Calculations on NaSrP (P-62m) (+0.5% biaxial strain in the (0001) plane) with HSE06@PBE yield a calculated bandgap of 1.93 eV.

With PBE, we obtain for rhombohedral NaLiSbNbS$_{6}$ (R3) (uniaxial strain ε = +4.5% along [0001]) an average Poisson strain of -0.209 %.

Calculations on monoclinic Y$_{2}$GeSiO$_{7}$ (Cm) (uniaxial strain ε = +1% along [001]) with WC yield an electron band mass of 0.47 m0.

With LDA, we obtain for WMoN2 (P-3m1) a DOS near E$_{F}$ (about ±0.2 eV) of 0.447 states/eV per atom and an avg. Fermi velocity v$_{F}$ of 7.308 10⁵ m/s.

Calculations on hexagonal Al$_{6}$Ni$_{4}$HfBa (P6/mmm) (uniaxial strain ε = -3% along [1$\bar{1}$00]) with revTPSS yield a calculated bandgap of 0.00 eV.

With PET-OMAD-S+D3(BJ) (machine-learned potential), we obtain for orthorhombic Sb$_{2}$Te$_{3}$ (antimony telluride) (Pnma) a mean atomic volume of 29.3 Å^3/atom. In the lab, Sb2Te3 (R-3m) shows a volume of 31.24 Å³/atom (diffraction).

Calculations on trigonal ordered CuS$_{0.5}$Se$_{0.5}$ (P3m1) (uniaxial strain ε = -0.75% along [0001]) with LDA yield a calculated bandgap of 0.00 eV.

With LDA, we obtain for cubic AgMo (Pm$\bar{3}$m) an enthalpy of formation of 0.89 eV/atom.

With LDA, we obtain for ZrSiO4 (Cmmm) (at 3 GPa) a hole effective mass m$_{h}$* harmonically averaged over directions of 1.637 m0.

Calculations on rhombohedral ordered Sn$_{0.375}$Ge$_{0.0625}$Si$_{0.5625}$ (R3m) (uniaxial strain ε = -0.5% along [11$\bar{2}$0]) with PBE yield a mean atomic volume of 26.0 Å^3/atom.

With optB88-vdW, we obtain for orthorhombic SiO$_{2}$ (silica) (Pna2$_{1}$) (uniaxial strain ε = +0.8% along [001]) a mean atomic volume of 13.2 Å^3/atom. As measured, unstrained SiO2 (P3121) has a volume of 12.58 Å³/atom (diffraction).

Calculations on tetragonal W$_{2}$Ta (I4/mmm) with AM05 (remark: doubtful: it includes the strain energy of another functional's geometry) yield an enthalpy of formation of -0.10 eV/atom.